First-principles data

1. Ti₃Pd₃Ge₂Si [Imm2, orthorhombic]: r2SCAN+rVV10 (remark: doubtful: it includes the strain energy of another functional's geometry) energy of formation -0.7 eV/atom
2. Zn₆Te₅O [I222, orthorhombic]: DFT (r2SCAN) volume 23 Å³/atom
3. In₆S₂Se₂Te₅ [C2/m, monoclinic], at the lattice parameters of Sb₆S₂Se₂Te₅: r2SCAN+D3(BJ) mean distance to the nearest neighbour 2.716 Å, mean distance from the In site to its first shell of neighbours 2.905 Å
4. WVSi₃C₅ [P3m1, trigonal]: DFT (r2SCAN) density 5.673 g/cm³, mean distance to the nearest neighbour 1.910 Å, lattice constant a 3.094 Å, lattice constant c 13.39 Å, mean distance from the V site to its 4 nearest neighbours 1.960 Å
5. Ti₂SnPtS₈ [P2/m, monoclinic], biaxially strained by -0.5% in the (001) plane: rev-vdW-DF2 density of states within about 0.4 eV of the Fermi level 0.254 states/eV per atom, energy relative to the unstrained cell 0.499 meV/atom, mean in-plane stress, positive in tension -0.695 GPa
6. Na₃ClI₂ [Imm2, orthorhombic]: DD-r2SCANH theoretical band gap 6.4 eV
7. FeGeAl [I4mm, tetragonal]: PET-OMat-S (machine-learned potential) shear modulus (Hill average) 71.83 GPa, Young's modulus (Hill average) 182.1 GPa, elastic constant C11 192.8 GPa, elastic constant C12 118.6 GPa, elastic constant C13 93.23 GPa, elastic constant C33 183.8 GPa
8. PdAu2Al4 [R-3m]: vdW-DF-C09 volume 18 Å³/atom
9. Pt₄Cd₃Al [I4/mmm, tetragonal]: hybrid DFT (HSE06) volume 16 Å³/atom
10. SrPtGa₂Sn [I4mm, tetragonal], at 10 GPa: AM05 density of states within about 0.2 eV of the Fermi level 0.358 states/eV per atom
11. TiMo₃S₆Te₂ [P3m1, trigonal], biaxially strained by +1.6% in the (0001) plane: vdW-DF2 density of states within about 0.4 eV of the Fermi level 0.261 states/eV per atom
12. zirconium mononitride (ZrN) [P6₃/mmc, hexagonal]: DFT (PBEsol) volume 12 Å³/atom; vs measured: ZrN (Fm-3m): volume = 11.99 Å³/atom (diffraction)